DFT results

WO2, sheet, two layers, turned 180°, O over a hollow; DFT (r2SCAN); calculated direct band gap: 1.871 eV
WSSe, ultrathin sheet, 180°-twisted bilayer with S in the hollow position; PBE+D3(BJ) (remark: doubtful); conduction band minimum below the vacuum level: 3.3 eV
AgIr [P4/mmm], 3 + 3 superlattice; DFT-PBE; (ρλ)_c: 14.66 10⁻¹⁶ Ω m²
PtSeTe, ultrathin sheet, bilayer, 180° twist, Te on top of Te; PBE+D3(BJ); length of lattice vector a: 3.859 Å; average nearest-neighbor distance: 2.598 Å; thickness between the outermost atoms: 8.055 Å; distance between the centres of the two layers: 5.334 Å
2H-GaCuO2; DFT-PBE; ΔHf: -1.3 eV atom⁻¹
monoclinic PdCuAu [P2/c, #13], 2/2 superlattice; DFT-PBEsol; ΔHf: 0.0 eV atom⁻¹
monoclinic ordered GaAs0.5P0.5 [P21/m, #11], 2/2 superlattice; DFT-PBE; mean nearest-neighbour (NN) distance of phosphorus for a coordination number of 4: 2.378 Å; mean nearest-neighbour (NN) distance of arsenic for a coordination number of 4: 2.478 Å
hexagonal MoTiN2 [P-6m2, #187]; DFT-PBE; N(E) within ~0.4 eV of EF: 0.496 states/eV per atom
WMoRu6 [P-6m2]; DFT-PBE; N(E) within ~0.4 eV of EF: 0.984 states/eV per atom
TiSe2, ultrathin sheet, bilayer, 0° twist, Se atop Ti; SCAN; E_vac − EF: 5.4 eV
LiNbNCl [P-6m2]; DFT-PBEsol; length of lattice vector a: 3.058 Å; lattice parameter c: 13.05 Å; density: 4.692 g cm⁻³; average nearest-neighbor distance: 2.229 Å; mean nearest-neighbour (NN) distance of niobium for a coordination number of 6: 2.356 Å
monoclinic WMoGe2Si2 [C2/m, #12], 2/2 superlattice; PET-OMat-S (machine-learned potential); ΔHf: -0.2 eV atom⁻¹
GeSb2Se4, ultrathin sheet, bilayer, 180° twist, Se above subsurface Se; DFT (LDA) (remark: doubtful); E_vac − EF: 5.8 eV
hexagonal HCdOCl [P63mc, #186]; SevenNet-l3i5 (machine-learned potential); V/N: 16 Å³/atom [measured: volume 14.87 Å³/atom (diffraction)]
PbSb2Te4, ultrathin sheet, bilayer, one layer rotated by 180°, Te directly above Sb; rev-vdW-DF2; calculated band gap: 0.4 eV
hexagonal CuLiSb [P63mc, #186]; rSCAN; V/N: 18 Å³/atom